DFT results

Within r²SCAN+D3(BJ)-ATM, Au substituting for In (site 1 of 2) in bixbyite In2O3 (space group Ia-3) (1 in 16) is found to have a total spin magnetic moment of the cell of 2 μ_B and a maximum spin magnetic moment on a single atom of 0.904 μ_B.

Within LDA, the (010) surface of Sc2Se3 (space group P21/m) (5.7 Å film) is found to have a theoretical energy band gap of 1.14 eV. In experiments on bulk Sc2Se3 (Fddd), the band gap is 2.13 eV.

A (100) slab of Sn3ScMg2 (thickness ≈ 9 Å, indexed as {110} in the underlying tetragonal cell, Zn substituted for the outermost Mg) was studied in LDA, where its density of states within about 0.2 eV of the Fermi energy equals 0.551 states/eV per atom.

Within HSE06, the (10-10) surface plane of Co5Fe (space group P-62m, #189) (film thickness 7.4 Å) (remark: doubtful: the cells may be in different spin or electronic states, so their differences needn't come from the stated change) is found to have a WF of 4.49 eV.

Within vdW-DF-cx, AlCuMo3Nb3 (space group R3, #146) is found to have a density of states within about 0.4 eV of the Fermi energy of 1.098 states/eV per atom.

Within r²SCAN+D3(BJ), a 2D form of VHf2Te6 (space group C2/m, #12) (2 ML) is found to have a mean nearest-neighbour (NN) spacing of 2.815 Å, a distance between the outermost atomic planes of 10.59 Å and a mean interlayer spacing ⟨d⟩ of 7.004 Å.

Pt on the Ir site (Pt_Ir) in IrRhB2O6 (space group R-3, #148) (1 of 4 replaced) was studied in r²SCAN+rVV10, where its theoretical largest eigenvalue gap in the neighborhood of the Fermi level equals 0.846 eV and its theoretical energy gap between occupied and unoccupied states equals 0.000 eV.

Within WC, the (001) surface plane of WK3S4 (space group I-43m, #217) (film thickness 15.2 Å) is found to have a density of states within about 0.2 eV of the Fermi energy of 0.689 states/eV per atom.

Within HSEsol, LiPoO2Br (space group P21/m) is found to have an electron effective mass of 0.97 m_e.

ordered GaSe0.75S0.25 (space group Pmc21, #26) was studied in PET-OMat-S+D3(BJ) (machine-learned potential), where its polycrystalline shear modulus in the Voigt-Reuss-Hill approximation equals 19.04 GPa, its VRH Young's modulus equals 47.24 GPa and its ν_VRH equals 0.240.

InPtCoHf (space group R3m, #160) was studied in PBEsol+DMFT, where its highest long-lived on-site d-electron moment in the paramagnetic (PM) phase equals 1.282 μ_B and its maximum instantaneous local moment of a d shell equals 1.681 μ_B.

A neutral Mg vacancy defect (Vac_Mg) in In8NiMg2 (space group P4/mmm, #123) (supercell size: 33 atoms) was studied in HSE12, where its density of states within about 0.4 eV of the Fermi energy equals 0.331 states/eV per atom.

A (010) film of AuAg4Sn (about 9 Å thick (on the ordered crystal's own axes), with Ga for the outermost Sn) was studied in HSEsol, where its theoretical energy band gap equals 0.00 eV.

Sb substituting for Nb (site 2 of 3) in Nb3WSeTe7 (space group Cm) (1 in 9) was studied in rVV10, where its substitution energy E_sub equals 2.70 eV.

chalcopyrite silver aluminium sulfide was studied in HSE06, where its bulk modulus B_0 equals 67 GPa.

The (100) surface plane of In5Nb2 (space group P4/mbm, #127) (film thickness 5.0 Å) was studied in HSE12s+SOC, where its density of states within about 0.2 eV of the Fermi energy equals 0.569 states/eV per atom.

ZnBeGe2As4 (space group I-4, #82) was studied in PET-MAD-S 1.6+D3(BJ) (machine-learned potential), where its bulk modulus B_0 equals 70 GPa.

Ru substituting for Al (next to 6 Al and 6 Co) in Co2Al5 (space group P63/mmc) (1 in 20) was studied in MS0 (remark: doubtful: it includes the strain energy of another functional's geometry), where its substitution energy E_sub equals 0.82 eV.

Within r²SCAN, the (10-10) surface plane of Ga2Cu3Mg (space group P63/mmc, #194) (film thickness 10.8 Å) is found to have an E_surf of 1.33 J m⁻².

NaB6C (space group Amm2) was studied in PBEsol, where its total (electronic + ionic) dielectric constant equals 7.7.

A 2D form of In3Bi2SbTe9 (space group Cm, #8) (1-layer slab) was studied in rVV10, where its E_vac − E_CBM equals 5.16 eV.

Within PBEsol+DMFT, the (001) surface plane of CrP4 (chromium tetraphosphide) (space group C2/c, #15) (film thickness 10.6 Å) is found to have a highest long-lived on-site d-electron moment in the paramagnetic (PM) phase of 1.575 μ_B and a maximum instantaneous local moment of a d shell of 2.362 μ_B.

Within PBEsol, the (100) surface plane of Ag2SrGeSi (space group I4mm, #107) (film thickness 4.4 Å) is found to have a density of states within about 0.2 eV of the Fermi energy of 0.648 states/eV per atom.

Within optPBE-vdW, Zn18Mg3S9P2Te10 (space group Cm, #8) (short dopant–dopant distance) (remark: doubtful: it includes the strain energy of another functional's geometry) is found to have a binding energy E_b of the defect pair (negative for attraction) of 0.126 eV.

The (11-20) surface of Ti2TaNbC3 (space group R3m) (7.7 Å film) was studied in r²SCAN+SOC, where its WF equals 3.43 eV.

Within HSE06, the (001) surface plane of PtYbGe (space group Pnma, #62) (film thickness 3.7 Å) is found to have a theoretical energy band gap of 0.00 eV. When bulk PtYbGe (Pnma) is measured, the band gap is 0 eV (a metal, no gap).

MoZr2Mg (space group P4/mmm, #123) was studied in PET-MAD-S 1.6 (machine-learned potential) (remark: without LO-TO splitting), where its highest phonon wavenumber at q = 0 (without LO–TO splitting) equals 227 cm⁻¹.

The (11-20) surface of Pb2SnSSe2 (space group P-3m1) (4.2 Å film) was studied in SG4, where its theoretical smallest direct gap equals 1.472 eV.

Cu4Ge2S2TeSe3 (space group P1) was studied in PET-OMat-S (machine-learned potential), where its polycrystalline shear wave velocity equals 2.131 km/s and its Θ_D (elastic) equals 254.0 K.

Within rSCAN, Be2Si2As3P (space group Pm) is found to have a mean atomic volume of 18.4 Å^3/atom.

Within HISS, a neutral Ag vacancy defect (Vac_Ag) in Cu9Ag (space group Cmmm, #65) (supercell size: 50 atoms) is found to have a density of states within about 0.4 eV of the Fermi energy of 0.189 states/eV per atom.

Within PBEsol, ordered CdPtSi0.75Ge0.25 (space group Pm, #6) is found to have a density of states within about 0.4 eV of the Fermi energy of 0.311 states/eV per atom and a mixing energy relative to CdPtSi and CdPtGe in the Pnma structure of -0.169 meV per atom.